Within HSEsol, a Bi dopant on a Sn site (Bi(Sn)) (site 2 of 4) in Sn4GeSi7 (P1) (1 in 12) is found to have a DOS near E_F (about ±0.4 eV) of 0.125 states/eV per atom. Within HSE06, the (110) surface of Ru4RhPt3 (P4mm) (7.6 Å film) is found to have a vacuum work function of 5.3 eV. The (10-11) surface of platinum palladium germanide Pt2PdGe4 (R-3m) (10.2 Å film) was studied in SevenNet-0 (machine-learned potential), where its surface energy σ equals 0.4 J/m². Within PBEsol, the (11-20) surface of BeCdSSe (P3m1) (9.5 Å film) is found to have a surface energy σ of 0.0 J/m². A neutral Cl interstitial (Cl(i)) in Cs2RhF4Cl2 (I4/mmm) (36-atom cell) was studied in HSE06, where its computed largest gap near E_F equals 1.045 eV, its computed HOMO-LUMO gap equals 0.568 eV, its net spin magnetisation per cell equals 3 μB and its largest single-site spin moment (m_max) equals 0.711 μB. The (11-20) surface of Ru3Rh3Co (R3m) (5.3 Å film) was studied in PBEsol, where its surface energy σ equals 3.0 J/m². A Pb dopant on a Sn site (Pb(Sn)) (8-fold site) in La2Rh4AgSn3 intermetallic (C222) (1 in 9) was studied in r²SCAN, where its DOS near E_F (about ±0.4 eV) equals 0.544 states/eV per atom. Zr5FePt2 intermetallic (Pbam) was studied in rMS-RPBEl, where its DOS near E_F (about ±0.4 eV) equals 0.895 states/eV per atom. Within HSE06, Mn substituting for Rh in KRhTe2 (R-3m) (1 in 7) is found to have a computed largest gap near E_F of 1.025 eV, a computed HOMO-LUMO gap of 0.000 eV, a net spin magnetisation per cell of 4 μB and a largest single-site spin moment (m_max) of 4.545 μB. Within r²SCAN, the (11-20) surface of Hf2CN4 (P-3m1) (7.0 Å film) is found to have a surface energy σ of 1.5 J/m². Within PBEsol, the (001) surface of copper manganese telluride Cu4MnTe4 (I-42m) (11.8 Å film) is found to have a DOS near E_F (about ±0.2 eV) of 0.470 states/eV per atom, a spin polarization around the Fermi energy of 44.33 % and a largest single-site spin moment (m_max) of 3.527 μB. Within CAM-B3LYP, a Ti dopant on a Pb site (Ti(Pb)) (3-fold site) in Pb3O4 (trilead tetraoxide) (P4_2/mbc) (1 in 12) is found to have a computed largest gap near E_F of 5.619 eV and a computed HOMO-LUMO gap of 5.619 eV. In the lab, undoped Pb3O4 (red lead, P42/mbc) shows a band gap of 2.14 eV. The (10-10) surface of ordered HfAs0.5P0.5 (R-3m) (5.3 Å film) was studied in MACE-MPA-0 (machine-learned potential), where its surface energy σ equals 1.7 J/m². Within PET-OMAD-S (machine-learned potential), a neutral missing C atom (v(C)) (next to 6 Ti) in titanium niobium aluminum carbide TiNbAlC (P-3m1) (32-atom cell, from the pure elements) is found to have a formation energy E_f of 3.1 eV. The (100) surface of ScCoBN (P4/nmm) (9.9 Å film) was studied in PET-OMat-S (machine-learned potential), where its surface energy σ equals 2.1 J/m². Within HSE12+SOC, the (11-20) surface of niobium vanadium nitride Nb3VN4 (P3m1) (7.8 Å film) is found to have a DOS near E_F (about ±0.2 eV) of 0.139 states/eV per atom. Within PBEsol, P substituting for Te in Ag3GaTe4 (I-42m) (1 in 16) is found to have a DOS near E_F (about ±0.4 eV) of 0.559 states/eV per atom. A neutral Pt vacancy in HfRhPtZn (I-4m2) (32-atom cell, from the pure elements) was studied in MS-B86bl (remark: doubtful: it includes the strain energy of another functional's geometry), where its formation energy E_f equals 3.2 eV. Within HSE06, the (100) surface of famatinite-type In0.25Ga0.75N (9.3 Å film) is found to have a computed smallest direct gap of 1.698 eV. Measurements on In0.25Ga0.75N (alloy, P63mc) find a band gap of 2.55 eV (film, 105 nm, 295 K, optical transmission). Within HSE06, a W dopant on an Au site (W(Au)) in L12 AuCu3 (Pm-3m) (1 in 8) is found to have a DOS near E_F (about ±0.4 eV) of 0.280 states/eV per atom. TlPtAsO6 (P312) was studied in SevenNet-l3i5 (machine-learned potential), where its ΔE_f equals -0.8 eV atom⁻¹. The (110) surface of Lu5Ir2 (C2/c) (11.6 Å film) was studied in vdW-DF2, where its vacuum work function equals 3.5 eV. Within HSE06, the (100) surface of zirconium germanide Zr2Ge (P4/nmm) (9.8 Å film) is found to have a computed bandgap of 0.0 eV. A Co dopant on an Al site (Co(Al)) in NiAs-type aluminum monophosphide (1 in 18) was studied in HSE06 (remark: doubtful: it includes the strain energy of another functional's geometry), where its substitution energy equals 0.8 eV.